## Co$_4$NiPt$_4$Cu in Cm, no. 8, pressurized to 6 GPa
EAM (force field) results
volume: 12.0 A^3/atom

## Mn2Pt3 in I4/mmm
MACE-MPA-0 (machine-learned potential) results
remark: not the ground state
volume: 15.1 A^3/atom

## Cr$_2$MoSe$_4$Te$_2$ in P3m1, no. 156
DFT-LDA results
remark: not the ground state; doubtful
volume: 20.8 A^3/atom

## HfNi$_6$Al in Amm2, no. 38
r²SCAN results
volume: 11.8 A^3/atom

## La6CoSn2 in P-62m, +0.75% biaxial strain in the (0001) plane
GGA-PBEsol results
volume: 29.2 A^3/atom

## Pb4Cd2TeSSe4 in C2
HSE results
volume: 27.8 A^3/atom

## HfZrGeO6 in P3m1
r²SCAN results
volume: 10.2 A^3/atom

## C$_4$H$_5$F$_2$NO$_2$ in P2$_1$/c, no. 14, pressurized to 1.5 GPa
r2SCAN+D3(BJ) results
volume: 8.2 A^3/atom
experiment: C4H5F2NO2 (P21/c) at ambient pressure: volume 9.49 Å³/atom (293 K, diffraction)

## O'3-NaNiO$_2$
r²SCAN results
volume: 9.7 A^3/atom
experiment: volume 9.98 Å³/atom (diffraction)

## NbPt in P2/m, no. 10
SCAN results
volume: 15.8 A^3/atom

## ordered Cd$_{0.5}$Hg$_{0.5}$BeSe$_2$ in I$\bar{4}$2m, no. 121
PET-OMat-S (machine-learned potential) results
volume: 23.1 A^3/atom

## HfMoS$_2$Te$_2$ in P$\bar{6}$m2, no. 187
rev-vdW-DF2 results
volume: 22.1 A^3/atom

## fcc Fe in Fm$\bar{3}$m, no. 225, under uniaxial strain of -0.5% in the [110] direction
MEAM (force field) results
volume: 11.7 A^3/atom
experiment: unstrained Fe (Fm-3m): volume 11.89 Å³/atom (diffraction)

## Ti6IrBi in Pm-3
PET-OMat-S (machine-learned potential) results
volume: 17.1 A^3/atom

## LiAsO$_2$ in P4/nmm, no. 129
r²SCAN results
volume: 11.2 A^3/atom

## AgInTe2 in I-42d
CHGNet 0.3.0 (machine-learned potential) results
volume: 35.3 A^3/atom
experiment: volume 33.02 Å³/atom (diffraction)

## Ni$_2$Cu in P$\bar{3}$m1, no. 164, +1.5% biaxial strain parallel to (0001)
EAM (force field) results
volume: 11.4 A^3/atom

## ordered Rb$_2$Te$_{0.5}$S$_{0.5}$Se$_2$ in Cm, no. 8
SCAN+rVV10 results
volume: 33.7 A^3/atom

## PdCu2Cd2 in R-3m
r²SCAN results
volume: 15.6 A^3/atom

## BaZnSb$_2$ in P4/nmm, no. 129, +1.6% biaxial strain parallel to (001)
PET-OMAD-S (machine-learned potential) results
volume: 29.4 A^3/atom

## Mo$_3$S$_5$Se in R3, no. 146
r2SCAN+rVV10 results
volume: 19.1 A^3/atom

## Ta$_4$VMn$_5$ in P4/mmm, no. 123, +1% biaxial strain parallel to (001)
GGA-PBEsol results
volume: 13.6 A^3/atom

## SrPd$_5$ in F$\bar{4}$3m, no. 216
r²SCAN results
volume: 18.0 A^3/atom
experiment: SrPd5 (P6/mmm): volume 18.66 Å³/atom (diffraction)

## GeH$_3$Cl in Cmc2$_1$, no. 36, pressurized to 4 GPa
r2SCAN+D3(BJ) results
volume: 12.6 A^3/atom